## CsTaS$_{3}$ (Cmc2$_{1}$, no. 36)
r2SCAN+rVV10 results
calculated VBM–CBM gap: 0.8 eV

## RbSbBr$_{6}$ (R$\bar{3}$, no. 148)
r2SCAN+rVV10 results
calculated VBM–CBM gap: 1.2 eV

## Ca$_{3}$Mn$_{2}$B$_{10}$ (P2/m, no. 10)
HSE06 results
calculated VBM–CBM gap: 0.0 eV

## GaHfS$_{3}$ (P3m1, no. 156)
HSE06 results
calculated VBM–CBM gap: 1.4 eV

## RbScTe2 (P-3m1)
HSE06 results
calculated VBM–CBM gap: 1.6 eV

## TiNiP (Pnma, no. 62)
PBEsol results
calculated VBM–CBM gap: 0.0 eV

## TlPb$_{2}$BiO$_{4}$ (P4/nmm, no. 129)
r2SCAN+rVV10 results
calculated VBM–CBM gap: 2.2 eV

## KCH$_{3}$ (P6$_{3}$mc, no. 186)
HSE06 results
calculated VBM–CBM gap: 3.5 eV

## Sc$_{5}$RhGe$_{3}$ (P6$_{3}$/mcm, no. 193)
PBE results
calculated VBM–CBM gap: 0.0 eV

## Cs$_{2}$KAuF$_{6}$ (P4/mmm, no. 123)
HSE06 results
calculated VBM–CBM gap: 2.3 eV

## orthorhombic silver indium sulfide
HSEsol results
calculated VBM–CBM gap: 1.5 eV
experiment: band gap 1.98 eV (300 K, polarized electroreflectance)

## Th3Pd3Sb4 (I-43d)
HSE06 results
calculated VBM–CBM gap: 1.1 eV